Computed values

Calculations on TiWO5 (space group Pmn21) ((001) plane strained biaxially by +1.6%) with PET-OMat-S (machine-learned potential) yield an atomic volume of 13.8 Å^3/atom.

With r²SCAN, we obtain for SnHfO3 (space group R-3) (-4.5% biaxial strain in (0001), no Poisson relaxation) a computed minimum vertical band gap of 3.088 eV.

Calculations on Bi4OSe4Te (space group Cm) with r2SCAN+rVV10 yield a direction-averaged hole mass m_h (harmonic mean) of 0.278 m_e.

With bond-order (force field), we obtain for Cd3Se2Te (space group Cmc21) (-3.6% [100] uniaxial strain, lateral dimensions fixed) a lowest zone-center optical phonon frequency (negative if imaginary) of 50.83 cm^-1.

With rigid-ion Morse (force field), we obtain for CoZnO2 (space group Cm) ((001) plane strained biaxially by -2.25%) an E(ε) − E(0) of 9.187 meV atom⁻¹ and an average in-plane normal stress (+ tensile, − compressive) of -5.659 GPa.

Calculations on GeSiN2O (space group Cc) ((010) plane strained biaxially by +1.5%) with LDA yield a CBM effective mass of 0.46 m_e.

Calculations on OsAs2 (space group Pnnm) (lattice parameters set to FeAs2 values) with PBE yield an average nearest-neighbor distance of 2.362 Å and an average Os-site bond length (6 nearest neighbors) of 2.401 Å.

Calculations on ordered K0.5Na0.5LiSe (space group P4mm) ((001) plane strained biaxially by +2%) with GW (G0W0 from PBE) yield a computed band gap of 3.63 eV.

With PET-OMAD-S (machine-learned potential), we obtain for PbSi2N4 (space group Cc) a VRH shear modulus G of 83.05 GPa and a modulus of elasticity (Hill average) of 217.4 GPa.

With PBEsol, we obtain for LaScTa2O8 (space group P2) (lattice parameters set to YScTa2O8 values) a CBM effective mass of 2.83 m_e.

With r²SCAN, we obtain for ordered In0.75Ga0.25P (space group R3m) an E_form of -0.38 eV per atom.

With PBE+SOC, we obtain for Sr3Hg3As2P (space group P-6) (lattice parameters set to Ca3Hg3As2P values) an average DOS within approximately ±0.2 eV of the Fermi level of 0.367 states/eV per atom.

With PBE0@PBE, we obtain for BaCl2 (space group P-62m) (-1% uniaxial strain along [0001]) a computed band gap of 6.56 eV.

Calculations on Ag2CuIn (space group P3m1) with r²SCAN yield an atomic volume of 17.5 Å^3/atom.

Calculations on PtAu7 (space group Fm-3m) with PBE yield an atomic volume of 17.6 Å^3/atom.

Calculations on WSeTe (space group P-6m2) with LDA (remark: doubtful: it includes the strain energy of another functional's geometry) yield an E_form of -0.25 eV per atom.

Calculations on GaAlN2O8 (space group C2) with GW (G0W0 from PBE) yield a computed minimum vertical band gap of 7.032 eV.

With SevenNet-0 (machine-learned potential), we obtain for trimagnesium diphosphide (space group Pn-3m) (remark: without LO-TO splitting) a highest optical phonon frequency at Γ of 323 cm^-1.

With PET-OMAD-S (machine-learned potential), we obtain for 4H-carborundum (space group P63mc) an atomic volume of 10.4 Å^3/atom. Experiment gives SiC (R3m) a volume of 10.35 Å³/atom (diffraction).

With PBE, we obtain for GeSiO4 (space group C2221) (remark: doubtful) a direction-averaged hole mass m_h (harmonic mean) of 5.186 m_e.

With r²SCAN, we obtain for In3Al5 (space group P2/m) (remark: doubtful: the cells may differ in a second way, such as a distortion that only some of them made, so their differences needn't come from the stated change) a density of 4.978 g cm⁻³, an average nearest-neighbor distance of 2.915 Å, a lattice parameter along the a axis of 5.229 Å, a b lattice parameter of 3.036 Å, a c lattice constant of 10.35 Å and a lattice parameter β (conventional cell) of 103.3 °.

With PBEsol, we obtain for ScAuGe (space group P63mc) an atomic volume of 18.3 Å^3/atom. In experiments on it, the volume is 18.34 Å³/atom (diffraction).

With PET-OMAD-S (machine-learned potential), we obtain for TaW2N3 (space group P-6m2) ((0001) plane strained biaxially by -2%) an atomic volume of 10.0 Å^3/atom.

Calculations on ordered In0.5Ga0.5P0.5As0.5 (space group Pmm2) with HSEsol yield a computed band gap of 0.77 eV.